* hexagonal Ni3GeTe2 in P6_3/mmc: r²SCAN ρ(300 K) for 8 nm × 8 nm wire from r2SCAN 32.9 micro-ohm cm
* thortveitite-type yttrium pyrosilicate, temperature: 300: HSE BTE-calculated κ_latt in the direction of easiest heat flow at 300 K (DFT-HSE06) 11.50 W m-1 K-1, directionally averaged lattice thermal conductivity κL of the isotopically pure crystal at 300 K from the HSE06 phonon BTE 9.32 W m-1 K-1, fraction of the scattering of heat-carrying phonons arising from four-phonon (4ph) processes in an HSE06 Boltzmann transport calculation at 300 K 14.3 %, phonon MFP at 50% of cumulative κL at 300 K from the HSE06 Boltzmann transport equation 46.8 nm, a-axis lattice thermal conductivity at 300 K (BTE, HSE06) 11.49 W m-1 K-1, κL along b at 300 K (BTE, HSE06) 7.18 W m-1 K-1 [expt.: thermal conductivity 5.4 W/(m K) (295 K)]
* tetragonal Mg3Na5SbN in P4mm, wavelength: 800, thickness: 10: r2SCAN, for the best-conducting or the mean polarisation (remark: above a zero of ε1 at 2.10 eV that is too damped to count) energy ħω_pl of the lowest plasma resonance (highest-conductivity or mean polarisation) 10.09 eV
* orthorhombic titanium vanadium boride (TiV3B4) in Pmm2: r²SCAN ρph(300 K) along the best-conducting direction (r2SCAN) 10.99 micro-ohm cm, r2SCAN electrical resistivity anisotropy ratio (max/min) 1.96, r2SCAN electron-phonon resistivity at 77 K in the Ziman approximation 0.56 micro-ohm cm, r2SCAN relative temperature coefficient of the electron-phonon resistivity, d(ln ρ)/dT, at 300 K 0.497 % per K, τ_Drude (300 K, r2SCAN) 26.2 fs, Drude plasma frequency calculated with r2SCAN 3.48 eV
* cubic tantalum vanadium cobalt boride (Ta2VCo20B6) in Fm-3m: r²SCAN volume 9.9 Å3/atom
* CuHgZnGaSeS3 in P1, bands: hse06, direction: fastest, kelvin: 300, field: 100, length: 50: ensemble Monte Carlo (on r2SCAN's valleys corrected by HSE06) mean electron velocity over the first 50 nm of travel (E = 100 kV/cm) 3.07 10⁷ cm/s, Monte Carlo electron mobility along the field 750 cm2/V·s
* SrNdGaGeO6 in P21: r²SCAN volume 11.3 Å3/atom
* tetragonal magnesium beryllium telluride (MgBeTe2) in P-4m2, temperature: 300: Boltzmann equation in PET-MAD, on a structure that the potential relaxed and DFT didn't off-diagonal fraction κOD/κL at 300 K (phonon Boltzmann transport, MLFF) 0.18 %, fractional four-phonon scattering rate Γ4/Γ_tot of heat-carrying phonons at 300 K from the Boltzmann transport equation (BTE) using an ML interatomic potential 13.8 %, MFP below which phonons contribute 50% of κ_lat at 300 K (ML potential, BTE) 95.6 nm, κph(300 K) along a from Boltzmann transport with a machine-learned force field 23.88 W m-1 K-1, lattice thermal conductivity κb at 300 K from BTE calculations with an ML potential 23.88 W m-1 K-1, MLIP-based BTE lattice thermal conductivity along c at 300 K 18.50 W m-1 K-1
* (100)-oriented monoclinic IrGaPtSiS2 surface in P2_1: r²SCAN IP 5.59 eV
* Zr2Se3 in R-3: r2SCAN+rVV10, from the Fermi surface average Drude plasma frequency 2.79 eV
* tetragonal silver gold gallium telluride (AgAuGa2Te4) in I-4: r2SCAN+rVV10 modulus of rigidity 19 GPa, elastic modulus (E) 51 GPa
* D022 TaPd3 in I4/mmm: r²SCAN ρ 13.68 g/cc, signed distance to the hull of all other phases (positive above) -53 meV per atom, cohesive energy 5.55 eV/atom, density of states at the Fermi energy 0.33 per eV per atom
* Ba4Rh6O19 in I23, wavelength: 633, thickness: 10: r²SCAN CIE b* 3, CIELAB chroma C*ab 4, solar absorptivity of a planar surface 68 %, luminous transmittance in daylight (10 nm film) 69 %, width of the energy window where the principal components of Re ε differ in sign 0.00 eV, reflectance difference between polarizations at 633 nm 0 points
* tetragonal silver zinc indium telluride (AgZn2InTe4) in I-4, (110) face: r2SCAN+rVV10 (remark: may be polar) surface energy γ 0.46 J/m²
* cubic Li-Pd-Ga compound LiPdGa2 in Fm-3m: r²SCAN formation enthalpy -0.52 eV/atom
* cubic HgIn2Se4 (mercury indium selenide) in Fd-3m: r2SCAN+rVV10 K0 62 GPa
* cubic scandium indium sulfide (Sc2InS4) in Fd-3m: r²SCAN ρ 3.50 g/cc, signed distance to the hull of all other phases (positive above) 58 meV per atom, density of states at the Fermi energy 0.42 per eV per atom
* monoclinic Sn7Pt2Bi2Er10Ge3O42 in C2/m: r²SCAN formation enthalpy -2.56 eV/atom
* triclinic Fe3Be4Zn5Si6O24 in P1: r2SCAN+U modulus of rigidity 53 GPa, elastic modulus (E) 140 GPa
* tetragonal LaAsO4 (lanthanum arsenate) in I4_1/a, temperature: 300: Boltzmann equation in PET-MAD, on a structure that the potential relaxed and DFT didn't isotropic average of the lattice thermal conductivity κl at 300 K from MLP-based BTE calculations 6.90 W m-1 K-1, κph at 300 K along the most thermally conductive direction, from the BTE using a machine learning potential (MLP) 7.88 W m-1 K-1, MLIP-BTE phonon thermal conductivity at 300 K, minimised over all directions 4.93 W m-1 K-1, MLIP-based Boltzmann-transport lattice thermal conductivity anisotropy (highest/lowest direction) at 300 K 1.60, average lattice thermal conductivity without isotope scattering at 300 K from the Boltzmann transport equation with a machine-learned interatomic potential 6.90 W m-1 K-1, average phonon linewidth as a percentage of frequency at 300 K from a BTE calculation with a machine learning potential (MLP) 1.32 %
* tetragonal barium iron tungsten oxide (Ba2FeWO6) in I4/mmm, temperature: 300: HSE (remark: without scattering by spins, k-mesh untested) BTE-calculated κ_latt in the direction of easiest heat flow at 300 K (DFT-HSE06) 4.82 W m-1 K-1, directionally averaged lattice thermal conductivity κL of the isotopically pure crystal at 300 K from the HSE06 phonon BTE 4.28 W m-1 K-1, a-axis lattice thermal conductivity at 300 K (BTE, HSE06) 3.99 W m-1 K-1, κL along b at 300 K (BTE, HSE06) 3.99 W m-1 K-1, HSE06 lattice thermal conductivity κ_lat in the c direction at 300 K from the phonon Boltzmann equation 4.82 W m-1 K-1
* rhombohedral scandium zirconium nitride (Sc8ZrN6) in R-3: r²SCAN modulus of rigidity 78 GPa, elastic modulus (E) 197 GPa
* rhombohedral InBiSi2Te6 in R3: HSE calculated Eg^dir 1.52 eV
* tetragonal Al2LiAsS2 in I-4m2, temperature: 300: Boltzmann equation in PET-MAD, on a structure that the potential relaxed and DFT didn't off-diagonal fraction κOD/κL at 300 K (phonon Boltzmann transport, MLFF) 0.26 %, fractional four-phonon scattering rate Γ4/Γ_tot of heat-carrying phonons at 300 K from the Boltzmann transport equation (BTE) using an ML interatomic potential 10.0 %, MFP below which phonons contribute 50% of κ_lat at 300 K (ML potential, BTE) 201.9 nm, κph(300 K) along a from Boltzmann transport with a machine-learned force field 47.61 W m-1 K-1, lattice thermal conductivity κb at 300 K from BTE calculations with an ML potential 47.61 W m-1 K-1, MLIP-based BTE lattice thermal conductivity along c at 300 K 14.06 W m-1 K-1
* tetragonal hafnium zirconium platinum germanide (HfZrPt2Ge2) in P-4m2: r²SCAN modulus of rigidity 67 GPa, elastic modulus (E) 177 GPa
* orthorhombic potassium barium silver telluride (KBa2Ag3Te6) in Immm: r2SCAN+rVV10 net magnetic moment μ 0.00 Bohr magnetons per atom
* cubic barium cerium arsenide (BaCeAs2) in Fd-3m: HSE calculated Eg^dir 0.95 eV
* hexagonal cesium tin antimonide (CsSnSb) in P6_3mc: r2SCAN+rVV10 ρ 5.08 g/cc, cohesive energy 2.80 eV/atom
* orthorhombic rhodium boride (Rh2B) in Pbcn: r²SCAN net magnetic moment μ 0.00 Bohr magnetons per atom
* triclinic SnCdCuGeSiAs5 in P1, temperature: 300: Boltzmann equation in r2SCAN+rVV10 average lattice thermal conductivity at 300 K (r2SCAN+rVV10) 7.4 W m-1 K-1, minimum over directions of the lattice thermal conductivity κl at 300 K from r2SCAN Boltzmann transport 7.02 W m-1 K-1, ratio of maximum to minimum directional lattice thermal conductivity at 300 K from the Boltzmann transport equation with the r2SCAN functional 1.08, mean phonon Γ/ω at 300 K (r2SCAN BTE) 1.00 %, ratio of coherence conductivity κc to total lattice thermal conductivity κL at 300 K (BTE with the r2SCAN functional) 1.02 %
* rhombohedral BTO: r2SCAN+rVV10 K0 124 GPa [expt.: bulk modulus 124 GPa (rhombohedral perovskite, 175 K, high-pressure neutron powder diffraction)]
* In3GeO6 in Ia-3: r2SCAN, from the optical spectrum free-carrier plasma frequency ωp 3.12 eV